Ni$_2$Th [Fd-3m] by r²SCAN => ΔH$_f$ -0.29 eV atom⁻¹
Al$_2$NbO$_8$Ta [Cm] by GGA-PBE => minimum first-shell coordination distance d$_{min}$ of Al 1.834 Å, maximum first-shell bond length around aluminum 2.006 Å
AlIn$_{4}$GaTe$_{3}$Se$_{3}$, nanosheet, +1.5% equibiaxial in-plane strain by GGA-PBEsol => electron effective mass 0.14 m_e
B2 HfCo [Pm-3m], at 12 GPa by MS2 (remark: not the ground state; doubtful) => volume per atom 14.6 Å³/atom [measured: HfCo (Pm-3m) at ambient pressure: volume 15.84 Å³/atom (diffraction)]
F$_2$HIn [P4/mmm], (001) in-plane biaxial strain of -2.4% by GGA-PBEsol => theoretical E$_{gap}$ 1.03 eV
Hf$_2$N$_3$Nb [P-3m1], uniaxially strained by +1.5% along [0001] by r2SCAN+rVV10 => theoretical E$_{gap}$ 0.00 eV
Bi$_2$Sb$_2$SnTe$_7$ [P-3m1], pressurized to 1 GPa by PBE+D3(BJ) => lowest ω$_{opt}$(Γ) (< 0 if imaginary) 23.38 cm-1
Co$_4$Fe$_5$Ni$_3$Pt$_2$ [P4mm] by GGA-PBE => ΔH$_f$ -0.04 eV atom⁻¹
AgCoSi$_2$ [Pmn2$_1$] by r²SCAN (remark: doubtful: it includes the strain energy of another functional's geometry) => ΔH$_f$ 0.16 eV atom⁻¹
silver copper sulfide [P4/nmm], (100) in-plane biaxial strain of +1.2% by GGA-PBEsol => volume per atom 15.4 Å³/atom [measured: unstrained AgCuS (Pmc21): volume 17.63 Å³/atom (120 K, diffraction)]
Al$_4$As$_2$PSb [Pmm2] by GGA-PBEsol => maximum first-shell bond length around phosphorus 2.415 Å
As$_2$NaSn$_2$ [R-3m], biaxially strained by +1.5% in the (0001) plane, cell otherwise fixed by PET-OMAD-S (machine-learned potential) => energy difference ΔE with respect to the unstrained lattice 3.811 meV per atom, avg. in-plane stress (+ = tension) 1.549 GPa
AlCuTi [P3m1] by HSE => theoretical E$_{gap}$ 0.00 eV
cubic CaTiO3 [Pm-3m] by HSEsol => theoretical E$_{gap}$ 3.29 eV [measured: CaTiO3 (Pnma): band gap 3.6 eV (approximate)]
Heusler MnPd$_2$Sb [Fm-3m] by GGA-PBE => cell parameter a 6.475 Å, density ρ 9.530 g/cm3, mean NN distance 2.804 Å [measured: a = 6.413 Å (diffraction)]
In6TeSe2S3 [Cm], -1.2% uniaxial strain along [100] by r2SCAN+D3(BJ) => electron effective mass 0.13 m_e